DFT results

Compound	Symmetry	Theory	Remark	Result	measured
Sc4AsN3	Pm-3m	PET-OMAD-S (machine-learned potential)	-	incompressibility 149 GPa	-
FeIn	P6/mmm	HSE06	without LO-TO splitting	highest Γ-point phonon frequency 265 1/cm	-
Ga3P2Sb	Imm2	HSE06	-	calculated min. direct gap 1.559 eV	Ga3P2Sb (alloy, F-43m): band gap 1.65 eV (film)
cubic perovskite RbZnF3	Pm-3m	PBEsol	-	enthalpy of formation -2.54 eV per atom	-